Ti₂AlC(112̄0) surface (R3m, no. 160), 9.1-Å-thick slab by r2SCAN → average nearest-neighbor distance ⟨dNN⟩ 2.216 Å, film thickness (nucleus to nucleus) 7.553 Å, shortest interatomic distance d_min 1.986 Å
RbLi₂BiCl₆ (R3̄, no. 148) by vdW-DF-cx → V/N 29 Å³ per atom
BaCrSn₂F₈ (P1̄, no. 2) by r²SCAN+rVV10 → maximum local spin moment 3.139 μ_B
hexagonal BaBr2 (P-62m) by HSE06 → computed bandgap 5.0 eV
SrBi₂O₄ (C2/m, no. 12), Se atom occupying an O lattice site (SeO) (site 2 of 4), substitution level 1/16 by LDA (remark: doubtful: it includes the strain energy of another functional's geometry) → energy of substitution 2.6 eV
Ca₄IrCu(001) surface (C2/c, no. 15), 10.6-Å-thick slab by r2SCAN → surface energy σ 0.8 J/m²
Cd7HgSe8 (P3m1), S substituting for Se (site 4 of 8), 1 in 24 by PBE0 → computed largest spacing between adjacent energy levels near the Fermi level 1.861 eV, computed occupied-unoccupied gap 1.861 eV
Sc₄Au₃Ge (R3̄m, no. 166) by HSE06 → average DOS within approximately ±0.2 eV of the Fermi level 0.369 states/eV per atom
Ca2CrN3 (P-1) by HSE06 → V/N 14 Å³ per atom [lab value: volume 13.78 Å³/atom (173 K, diffraction)]
Pd₁₄ZnAs (Amm2, no. 38) by HSE06 → average DOS within approximately ±0.4 eV of the Fermi level 0.692 states/eV per atom
Sc₄RhInGa₂ (R3̄m, no. 166) by r2SCAN → average DOS within approximately ±0.2 eV of the Fermi level 0.450 states/eV per atom
TiNi₅Si (P4/mmm, no. 123), Co atom occupying a Ni lattice site (CoNi) (12-fold site), substitution level 1/20 by optB86b-vdW (remark: doubtful: it includes the strain energy of another functional's geometry) → energy of substitution 0.0 eV
Hf₃ZrCN₂ (R3m, no. 160), P atom occupying a N lattice site (PN) (next to 6 Hf), substitution level 1/8 by r²SCAN+rVV10 → average DOS within approximately ±0.4 eV of the Fermi level 0.437 states/eV per atom
TaNbAu (Ima2, no. 46) by v2-sregTM → average DOS within approximately ±0.4 eV of the Fermi level 0.906 states/eV per atom
ordered RuGe₀.₁₂₅Si₀.₈₇₅ (P4/mmm, no. 123) by SevenNet-l3i5 (machine-learned potential) → polycrystalline shear modulus in the Voigt-Reuss-Hill approximation 61.15 GPa, VRH Young's modulus 170.5 GPa, C11 348.1 GPa, C12 237.7 GPa, C13 221.0 GPa, C33 357.2 GPa
Cr₂Hf₂C₃ (R3m, no. 160), neutral C vacancy (VC) (next to 3 Cr), calculated in a cell of 28 atoms by PBEsol+DMFT → largest long-lived d-shell local moment in the paramagnetic state 0.418 μ_B, instantaneous d-shell moment (maximum over sites) 2.060 μ_B